Simulation summary

Ba4SSe3 [Cmmm] (+2.4% biaxial strain in the (100) plane) was studied in r²SCAN+SOC, where its calculated Eg^dir equals 2.307 eV.
CdZnSSe [Pmm2, #25] (-1.2% (001) biaxial strain) was studied in PBEsol, where its calculated Eg^dir equals 0.864 eV. Measurements on Cd0.5Zn0.5S0.5Se0.5 (wurtzite, P63mc) find a band gap of 2.43 eV (film, 300 K, optical transmission).
Within revM06, KRhTe₂ [P-3m1, #164] is found to have a calculated Eg^dir of 2.806 eV.
Within DD-RSH-CAM, Cs₂RbAsF₆ [Fm-3m, #225] (uniaxial strain ∥ [110]: -0.8%) is found to have a calculated Eg^dir of 8.530 eV.
LiYPtPb [F-43m, #216] (using the LiYPtSn cell parameters) was studied in B3LYP, where its calculated Eg^dir equals 1.530 eV.
Within r²SCAN, ScBiO₃ [Cc, #9] (-1.5% (001) biaxial strain) is found to have a calculated Eg^dir of 3.326 eV.
Within OFR2, Y₃ScO₆ [R-3, #148] (uniaxial strain ∥ [11-20]: +2%) is found to have a calculated Eg^dir of 4.607 eV.
Within DD-r²SCANH, Al2PAs [P3m1] (+3% uniaxial strain along [0001], other dimensions held) is found to have a calculated Eg^dir of 3.090 eV.